Calculated properties

* GdNi2Al in P6_3/mmc: DFT (r2SCAN) K0 95 GPa
* Mg3NF3 in Pm-3m: DFT (r2SCAN) K0 120 GPa
* Al7CrRu8O32 in P-1: DFT (r2SCAN) K0 237 GPa
* MgNi6Ga6 in Immm: DFT (r2SCAN) K0 147 GPa
* NdNiSnH in Pnma: r²SCAN+rVV10 K0 94 GPa
* Ba3Ag4Cd4 in Immm: DFT (r2SCAN) K0 38 GPa
* YNiB4 in I4/mmm: DFT (r2SCAN) K0 196 GPa
* KAgZrS3 in P2_1/m: r²SCAN+rVV10 K0 37 GPa
* Al2GeSe in I-42d: r²SCAN+rVV10 K0 65 GPa
* SrAg4In8 in I4/mmm: DFT (r2SCAN) K0 58 GPa
* Mo2TcSe3 in P2_1/m: DFT (r2SCAN) K0 25 GPa
* Hf2IrN2 in I4/mmm: DFT (PBEsol) K0 287 GPa
* Mg8AlSb7F40 in P1: DFT (r2SCAN) K0 47 GPa
* TiNi3Al2 in P-3m1: DFT (PBEsol) K0 178 GPa
* B1 CrN: r²SCAN+rVV10 K0 274 GPa [experiment: bulk modulus 257 GPa (powder, 300 K, synchrotron X-ray diffraction in a large-volume press)]
* La4N3F in Cmmm: r²SCAN+rVV10 K0 121 GPa
* Cu15Te8 in P3m1: DFT (PBEsol) K0 65 GPa
* V2Cu in Immm: DFT (r2SCAN) K0 138 GPa
* Sc3PdAl3Ge2 in P-62m: DFT (r2SCAN) K0 109 GPa
* Ru5Pt in Cmmm: DFT (r2SCAN) K0 324 GPa
* GeSiTe3 in P1: r²SCAN+rVV10 K0 13 GPa
* RhZr7Ge8O32 in P1: DFT (r2SCAN) K0 210 GPa
* zinc-blende Ge0.5Si0.5 in F-43m: DFT (r2SCAN) K0 84 GPa
* Hf3Pd4As4 in Pm: DFT (r2SCAN) K0 137 GPa
* Sc4Sb3 in I-43d: DFT (r2SCAN) K0 76 GPa
* LiMn2Al8 in Pbam: DFT (r2SCAN) K0 80 GPa
* FeGa7Mo8O32 in Fmm2: r²SCAN+U K0 219 GPa
* YInTe2 in R3m: r²SCAN+rVV10 K0 33 GPa
* Gd2Ti2O7 in Fd-3m: DFT (r2SCAN) K0 202 GPa [experiment: bulk modulus 176 GPa (high-pressure X-ray diffraction)]
* FePd9Ga2 in P4/mmm: DFT (r2SCAN) K0 179 GPa
* Ta11Ir4 in P4_2/mnm: DFT (PBEsol) K0 263 GPa
* ZrTiAl in P6_3/mmc: r²SCAN+rVV10 K0 114 GPa